Within r²SCAN, tetragonal TiMnCo$_{4}$Sn$_{2}$ in P4/nmm, #129 (2 + 2 superlattice) is found to have a calculated E$_{gap}$ of 0.00 eV.
tetragonal ZnSnAsP in P-4, #81 (2 + 2 superlattice) was studied in HSE12, where its calculated E$_{gap}$ equals 1.43 eV.
Within revPBE0, ZrSnGe2O8 in Cmmm (2 + 2 superlattice) is found to have a calculated E$_{gap}$ of 4.35 eV.
Within HSE06+D3, In2H2SeS in P1 (1 + 1 superlattice) is found to have a calculated E$_{gap}$ of 2.31 eV.
orthorhombic ScNiZn in Imma, #74 was studied in WC, where its calculated E$_{gap}$ equals 0.00 eV.
monoclinic MgAlGaSe$_{4}$ in P2, #3 (2 + 2 superlattice) was studied in HSEsol, where its calculated E$_{gap}$ equals 2.48 eV.
In experiments on CsCdBr3 (P63/mmc), the optical gap is 4.1 eV (experimental value quoted from earlier work). Within DD-r2SCANH, hexagonal CsCdBr$_{3}$ (cesium cadmium tribromide) in P6$_{3}$/mmc, #194 is found to have a calculated E$_{gap}$ of 5.58 eV.
Within HSE06, cubic Cr$_{3}$Sn in Pm-3n, #223 is found to have a calculated E$_{gap}$ of 0.00 eV.
monoclinic CrTi$_{2}$HfN$_{4}$ in Cm, #8 was studied in PBEsol, where its calculated E$_{gap}$ equals 0.00 eV.
monoclinic Cs$_{2}$PdBiSb in C2/m, #12 (2 + 2 superlattice) was studied in SG4, where its calculated E$_{gap}$ equals 0.60 eV.
Within HSE06+D3, a sheet of SiP (silicon monophosphide) (two layers, parallel, P over P) is found to have a calculated E$_{gap}$ of 1.84 eV.
Within r2SCANh, monoclinic Mo$_{3}$WS$_{4}$Se$_{4}$ in Pm, #6 is found to have a calculated E$_{gap}$ of 1.51 eV.